DFT results

NiAs-type CuSn (space group P63/mmc) / r2SCAN / V/N: 18.6 Å³/atom; vs experiment: volume 19.33 Å³/atom (diffraction)
2H-PbI2, +3% (0001) biaxial strain / LDA / computed E_g: 1.82 eV; vs experiment: unstrained PbI2 (P-3m1): band gap 2.3 eV
cubic perovskite SrTiO3 / PBE (remark: without LO-TO splitting) / ω_max(Γ): 509 cm^-1; vs experiment: highest zone-centre phonon 546.1 cm⁻¹ (cubic perovskite, single crystal, 300 K, FTIR reflectivity)
PdNiSi2 (space group No. 25) / PET-OMat-S (machine-learned potential) (remark: doubtful) / G_Hill: 53.67 GPa / polycrystalline Young's modulus (Hill): 144.8 GPa / ν_H: 0.349 / longitudinal wave speed c_L in a polycrystal: 5.731 km s⁻¹ / v_t (polycrystal): 2.758 km s⁻¹ / θ_D from elastic constants: 392.4 K
Ge2PBr, sheet, +2.4% uniaxial strain along a shortest lattice vector / LDA / CBM effective mass: 0.18 mₑ
WMoAgAl5 (space group No. 123), +1.2% (100) biaxial strain / r2SCAN / electronic DOS in a window of about ±0.2 eV centered on the Fermi energy: 0.138 states/eV per atom / strain energy: 3.203 meV per atom / average in-plane stress (σ_xx + σ_yy)/2 (tensile > 0): 2.786 GPa
B2 AlNi (space group No. 221) / SCAN / V/N: 11.6 Å³/atom; vs experiment: volume 11.96 Å³/atom (diffraction)
SrPbTi2O6 (space group No. 123), +1% biaxial strain in (001), no Poisson relaxation / PBE / strain energy: 2.689 meV per atom / average in-plane stress (σ_xx + σ_yy)/2 (tensile > 0): 3.837 GPa
Fe5Pt3Ni4 (space group No. 6), +2.4% (001) biaxial strain / MACE-MPA-0 (machine-learned potential) / V/N: 13.2 Å³/atom
AgBeN (space group No. 14) / PBE+D4 / CBM effective mass: 0.42 mₑ
MnCo7 (space group P4/mmm), +3% biaxial strain in the (001) plane / PBEsol / (001) out-of-plane strain: -4.099 %
ZnScAlO4 (space group No. 74) / LDA / CBM effective mass: 0.36 mₑ
Ga2PAs (space group No. 156) / PBEsol / G_Hill: 47.17 GPa / polycrystalline Young's modulus (Hill): 117.3 GPa / c11: 145.6 GPa / c12: 48.72 GPa / c13: 32.16 GPa
In3Ga2AlAs6 (space group No. 156) / HSE06 / computed smallest direct gap: 0.539 eV
InGaN2 (space group No. 8), under +5.4% shear between [100] and [010] / PBEsol / average nearest-neighbor distance: 1.996 Å / min. Ga–1NN distance: 1.922 Å / longest Ga–X distance (X = first-shell neighbor): 2.032 Å
α-CsPbI3 (space group Pm-3m), at 2 GPa / PBE+D3(BJ) (remark: without LO-TO splitting) / ω_max(Γ): 108 cm^-1
InGa2N3 (space group No. 156), under +2.25% shear between [11-20] and [0001] / PBEsol (remark: doubtful: the gap is so narrow that the bands may be inverted) / CBM effective mass: 0.08 mₑ
Pb2SrTi3O9 (space group No. 38) / PBE / computed smallest direct gap: 2.352 eV
InScAlN3 (space group No. 156) / PBE / directionally averaged hole effective mass (harmonic mean): 0.588 mₑ
w-BN, -0.75% (0001) biaxial strain / mBJ / directionally averaged hole effective mass (harmonic mean): 0.706 mₑ
K4PbI6 (space group No. 55), keeping the Tl4PbI6 lattice / LAK / computed E_g: 3.56 eV
HfGeO4 (space group No. 65), +3% (001) biaxial strain / LDA / computed smallest direct gap: 1.539 eV
GeSi2O6 (space group No. 5), +0.8% uniaxial strain parallel to [001] / PBE0 / computed E_g: 7.24 eV
CdGa2Se4 (space group Fd-3m) / PBE / mass density: 5.521 g cm⁻³ / average nearest-neighbor distance: 2.640 Å / unit cell dimension a: 11.10 Å / mean bond length between the Ga site and its 6 nearest neighbours: 2.639 Å; vs experiment: CdGa2Se4 (defect chalcopyrite, I-4): density 5.32 g/cm³
HgMnS2 (space group Cm) / RPBE / total magnetic moment per atom: 0.00 μB/atom
HfTiGe2 (space group No. 59) / WC / electronic DOS in a window of about ±0.4 eV centered on the Fermi energy: 0.476 states/eV per atom
Au (space group No. 139) / LDA / V/N: 16.5 Å³/atom; vs experiment: Au (Fm-3m): volume 16.96 Å³/atom (diffraction)
HfTi2TaO8 (space group No. 44) / MACE-MPA-0 (machine-learned potential) / V/N: 11.6 Å³/atom
ReC2 (space group No. 194) / PBE / electronic DOS in a window of about ±0.2 eV centered on the Fermi energy: 0.384 states/eV per atom
ZrSiC2 (space group No. 156), +1.6% (0001) biaxial strain / PBEsol / CBM effective mass: 0.71 mₑ
Ni2AuPb (space group No. 225), keeping the Ni2AuSn lattice / PBEsol / electronic DOS in a window of about ±0.2 eV centered on the Fermi energy: 0.540 states/eV per atom / ⟨v_F⟩: 6.458 10⁵ m/s / largest on-site spin moment: 0.000 Bohr magnetons
SnWO5 (space group No. 6), +0.75% (001) biaxial strain / PBEsol / unit cell dimension a: 3.823 Å / unit-cell edge length b: 3.806 Å / c lattice constant: 6.744 Å / mass density: 6.559 g cm⁻³ / average nearest-neighbor distance: 1.899 Å / min. Sn–1NN distance: 1.951 Å